Calculated properties

| Compound | Symmetry | Functional | Remark | Result | experiment |
|---|---|---|---|---|---|
| Pr₃Ga₃Ge₂O₁₀S₃ | P6̄2c, #190 | B3LYP | - | lattice parameter a 10.239 Å; lattice parameter c 7.488 Å | - |
| GGG (gadolinium gallium garnet) | - | PBE | - | lattice parameter a 12.517 Å | a = 12.377 Å |
| USi2 | I41/amd | PBE | - | lattice parameter a 3.907 Å; lattice parameter c 14.198 Å | a = 3.922, c = 14.154 Å (diffraction) |
| C15 lanthanum dialuminide | - | HSE06 | - | lattice parameter a 8.134 Å | a = 8.149 Å (powder XRD) |
| barium chromate(V) | R3̄m, #166 | BLYP | - | lattice parameter a 5.903 Å; lattice parameter c 21.688 Å | a = 5.73, c = 21.368 Å (hexagonal (rhombohedral) high-temperature phase, 200 K, hexagonal setting, neutron powder diffraction) |
| rhombohedral antimony | R3̄m, #166 | r²SCANh | - | lattice parameter a 4.322 Å; lattice parameter c 11.707 Å | a = 4.307, c = 11.273 Å (A7, 299 K) |
| Rb4Ge(P2Se6)2 | Pca21 | BEEF-vdW | - | lattice parameter a 14.820 Å; lattice parameter b 7.635 Å; lattice parameter c 25.110 Å | a = 14.188, b = 7.357, c = 24.291 Å (293 K, diffraction, on the paper's own axes) |
| beryllium | P6₃/mmc, #194 | revPBE | - | lattice parameter a 2.279 Å; lattice parameter c 3.593 Å | a = 2.286, c = 3.589 Å (hcp, single crystal, 300 K, single-crystal energy-dispersive XRD) |
| zinc oxide | - | vdW-DF2 | - | lattice parameter a 3.336 Å; lattice parameter c 5.405 Å | a = 3.249, c = 5.205 Å (hexagonal) |
| α-VIr | Cmmm | revPBE | - | lattice parameter a 5.838 Å; lattice parameter b 6.780 Å; lattice parameter c 2.824 Å | a = 5.791, b = 6.756, c = 2.796 Å (diffraction, on the paper's own axes) |
| potassium metasilicate | P2₁/c, #14 | r²SCAN0 | - | lattice parameter a 6.240 Å; lattice parameter b 12.725 Å; lattice parameter c 15.660 Å; interaxial angle β 107.28 degrees | - |
| RhAs3 | Im-3 | LAK | - | lattice parameter a 8.631 Å | a = 8.443 Å |
| calcium tungstate | I4₁/a, #88 | PBE+D3 | - | lattice parameter a 5.255 Å; lattice parameter c 11.384 Å | a = 5.25, c = 11.39 Å (scheelite) |
| B20 PdGa | - | PBE+D3 | - | lattice parameter a 4.893 Å | a = 4.88 Å (FeSi type (B20)) |
| Ba₃Bi₂TeO₉ | P3̄c1, #165 | LAK | - | lattice parameter a 6.275 Å; lattice parameter c 14.978 Å | a = 6.183, c = 14.864 Å (diffraction) |
| CuHg(SeO3)2 | P21/c | revPBE | it relaxed far from the starting structure | lattice parameter a 8.271 Å; lattice parameter b 14.453 Å; lattice parameter c 8.285 Å; interaxial angle β 103.52 degrees | - |
| AuCu3-type uranium trialuminide | - | r²SCANh | - | lattice parameter a 4.286 Å | a = 4.287 Å (cubic) |
| NaVSi₂O₆ | C2/c, #15 | PBEsol | - | lattice parameter a 9.720 Å; lattice parameter b 8.713 Å; lattice parameter c 5.253 Å; interaxial angle β 107.05 degrees | a = 9.634, b = 8.741, c = 5.296 Å (on the paper's own axes) |
| lithium hexafluorozirconate | P3̄1m, #162 | BEEF-vdW | - | lattice parameter a 5.092 Å; lattice parameter c 4.737 Å | a = 4.973, c = 4.658 Å (hexagonal) |
| Th3P4-type La₃Se₄ | - | PBE+D3 | - | lattice parameter a 8.978 Å | a = 9.06 Å (diffraction) |
| Er | P63/mmc | LDA | - | lattice parameter a 3.444 Å; lattice parameter c 5.365 Å | a = 3.559, c = 5.588 Å (hcp, 298 K) |
| CaF2-type cobalt disilicide | - | r2SCAN | - | lattice parameter a 5.314 Å | a = 5.376 Å (fluorite type) |
| α-MgH2 | P42/mnm | HSE06 | - | lattice parameter a 4.495 Å; lattice parameter c 2.997 Å | a = 4.518, c = 3.023 Å (300 K, synchrotron powder XRD) |
| Ruddlesden-Popper Sr2TiO4 | I4/mmm | PBE | - | lattice parameter a 3.919 Å; lattice parameter c 12.656 Å | a = 3.886, c = 12.597 Å (K2NiF4 type) |